Computed values

compound & symmetry & expt. & method & atomic volume [Å^3/atom] \\
\hline
MnPdCu2 & P4/mmm & - & DFT (r2SCAN) & 13 \\
SrCu$_{2}$AgSb$_{2}$ & P-3m1, No. 164 & - & DFT (r2SCAN) & 22 \\
TlIn$_{2}$F$_{4}$ & P1, No. 1 & - & DFT (r2SCAN) & 19 \\
Zr$_{3}$FeIr$_{2}$ & Cmmm, No. 65 & - & DFT (r2SCAN) & 17 \\
NdMnSi & P4/nmm, No. 129 & - & DFT (r2SCAN) & 21 \\
Hg$_{2}$MnF$_{8}$ & C2/m, No. 12 & - & r2SCAN+U & 13 \\
SrHo2CuO5 & Pnma & volume 13.27 Å³/atom (diffraction) & r2SCAN+U & 13 \\
SrCu$_{5}$Si$_{2}$ & Immm, No. 71 & - & DFT (r2SCAN) & 16 \\
Y$_{3}$Mg$_{3}$RhCuGa & P-6, No. 174 & - & DFT (r2SCAN) & 22 \\
Cu$_{2}$TiSn & P6$_{3}$/mmc, No. 194 & - & DFT (r2SCAN) & 16 \\
Y$_{6}$NiAs$_{2}$ & P-62m, No. 189 & - & DFT (r2SCAN) & 25 \\
CuAsO$_{4}$ & C2/m, No. 12 & - & r2SCAN+rVV10 & 10 \\
CuSb$_{2}$S$_{4}$ & Fd-3m, No. 227 & - & DFT (r2SCAN) & 22 \\
Tl2SbBr5 & C2 & - & r2SCAN+rVV10 & 39 \\
Sr3Ag2Ga7 & R-3m & - & DFT (r2SCAN) & 21 \\
Ni3VS4 & P-43m & - & DFT (r2SCAN) & 18 \\